Crystal & Space group & Case & Method & Remark & Result & experimental value \\
\hline
Ru2PAs(010) slab & Pmn21, #31 & 16.9 Å thick layer & DFT-PBEsol & - & electron work function 4.67 eV & - \\
Si3Ge2Sn & P3m1, #156 & - & PET-OMat-S (machine-learned potential) & - & bulk elastic modulus 63 GPa & - \\
TiZrBa2O6 & P4mm, #99 & O-site N (next to 1 Ti and 1 Zr), x_N = 8.33% & DFT-PBE & - & a-axis length 5.821 angstrom; lattice constant c 4.286 angstrom; average distance from the dopant site to its 2 nearest neighbors 2.107 angstrom; volumetric strain based on volume per atom 1.249 % & - \\
indium(III) arsenide & Imm2, #44 & neutral Cu interstitial, +2.25% biaxial (110) strain, 32-atom supercell, As-rich conditions & PET-OMat-S (machine-learned potential) & - & formation energy 0.89 eV & - \\
Ga3Ti & - & (100) slab, ca. 8 Å thick, outermost gallium exchanged for aluminum & DFT (LDA) & - & N(E) within ~0.2 eV of EF 0.750 states/eV per atom & - \\
zinc-blende InSb & F-43m & (110) surface, 9.2 Å film & revPBE & doubtful: it includes the strain energy of another functional's geometry & E_surf 0.30 J/m² & - \\
copper indium oxide & P3m1, #156 & - & DFT-PBEsol & - & V/N 13.6 Å³ per atom & CuInO2 (R-3m): volume 13.60 Å³/atom (diffraction) \\
AgBS2 & I-42d, #122 & - & PBEsol+D3 & - & single-crystal elastic constant C44 -9.81 GPa & - \\
gamma-tungsten(VI) oxide & - & neutral O vacancy (site 2 of 6), 32-atom supercell & DFT-HSE06 & - & theoretical energy gap between occupied and unoccupied states 0.000 eV & - \\
diruthenium phosphide & Fm-3m, #225 & - & DFT-r2SCAN & - & V/N 14.0 Å³ per atom & Ru2P (Pnma): volume 13.09 Å³/atom (diffraction) \\
β-beryllia(110) slab & - & 8.2 Å thick layer & DFT-PBEsol & doubtful: the cell's symmetry or starting geometry may have kept it from a lower structure & E_surf 3.93 J/m² & - \\
anatase hafnia(110) slab & - & 5.7 Å thick layer & HSE06@PBE & - & theoretical energy band gap 5.42 eV & bulk HfO2 (monoclinic, P21/c): band gap 5.7 eV \\
bismuth(III) arsenate(001) slab & I41/a, #88 & 8.9 Å thick layer & HSE06@PBE & - & ionization energy 8.30 eV & - \\
Zn2STe(11-20) slab & R3m, #160 & 8.1 Å thick layer & DFT-PBEsol & - & CBM depth below vacuum 3.62 eV & - \\
AlAuSe2 & Pmn21, #31 & isolated sheet, 2-layer & DFT (LDA) & - & theoretical energy band gap 0.52 eV & - \\
PbSn2S3(10-10) slab & P-3m1, #164 & 7.2 Å thick layer & DFT-PBE & - & mean nearest-neighbour distance 2.672 angstrom; height difference between the highest and lowest nuclei in the film 6.178 angstrom; closest atom–atom distance 2.630 angstrom & - \\